DFT results

formula  symmetry  case  method  remark  result  measured
GeSi$_2$O$_6$  C2  -  DFT-PBEsol  doubtful  hole conductivity effective mass (directional harmonic mean) 3.464 m_0  -
CaZrO$_3$  R$\bar{3}$  -  HSE06@PBE  -  calculated smallest direct gap 6.808 eV  -
Ga$_3$Ge  C2/m  -  DFT (LDA)  -  average volume per atom 17.7 Å^3/atom  -
CsCl-type LiAu  Pm$\bar{3}$m  -  DFT-r2SCAN  -  density of states N(E) averaged over approximately E$_F$ ± 0.2 eV 0.222 states/eV per atom; stiffness matrix element C11 59.66 GPa; stiffness matrix element C12 60.58 GPa; stiffness matrix element C44 41.68 GPa  -
SnSi3  P3m1  +2.4% uniaxial strain along [1-100]  DFT-PBEsol  -  energy difference ΔE with respect to the unstrained lattice 4.667 meV per atom; uniaxial stress (tension positive) 2.805 GPa  -
ScNbO$_4$  P$\bar{4}$m2  same cell size and shape as AlNbO$_4$  DFT-PBE  -  calculated smallest direct gap 2.288 eV  ScNbO4 (P2/c): optical gap 4.8 eV (from a fit with excitons, not a Tauc plot, at room temperature, by diffuse reflectance, on a powder)
ordered GaSe$_{0.5}$S$_{0.5}$  -  2D form, isotropic in-plane strain of -2%  PET-OMat-S (machine-learned potential)  -  energy difference ΔE with respect to the unstrained lattice 7.326 meV per atom; mean in-plane stress (σ$_{xx}$ + σ$_{yy}$)/2 (negative in compression) -2.042 N/m  -
VW2NbS8  P3m1  -  vdW-DF2  doubtful: the average over energy may be far from the value at the Fermi level itself, and can even change the other way  density of states N(E) averaged over approximately E$_F$ ± 0.4 eV 0.295 states/eV per atom; spin polarisation in the vicinity of the Fermi level -14.19 %  -